When ScNi4P3 in P4/mmm (pH: 7) is calculated with a Pourbaix diagram (r2SCAN, with tabulated energies of ions and oxides), the driving force to decompose in water at pH 7 and 1.23 V is 4.90 eV per atom, the share of its atoms other than O and H that dissolve or leave as gas at pH 7 and 1.23 V is 75 % and the volume of the solids with oxygen that it turns into at pH 7 and 1.23 V, over its own is 1.2.
We ran a Pourbaix diagram (r2SCAN+rVV10, with tabulated energies of ions and oxides) on Ba2InTaO6 in Fm-3m (pH: 7) and found that its driving force to decompose in water at pH 7 and 1.23 V is 0.17 eV per atom, its share of its atoms other than O and H that dissolve or leave as gas at pH 7 and 1.23 V is 50 % and its volume of the solids with oxygen that it turns into at pH 7 and 1.23 V, over its own is 0.5.
We ran a Pourbaix diagram (r2SCAN, with tabulated energies of ions and oxides) on LiCu2Ge in Fm-3m (pH: 7) and found that its driving force to decompose in water at pH 7 and 1.23 V is 2.93 eV per atom, its share of its atoms other than O and H that dissolve or leave as gas at pH 7 and 1.23 V is 50 % and its volume of the solids with oxygen that it turns into at pH 7 and 1.23 V, over its own is 0.9.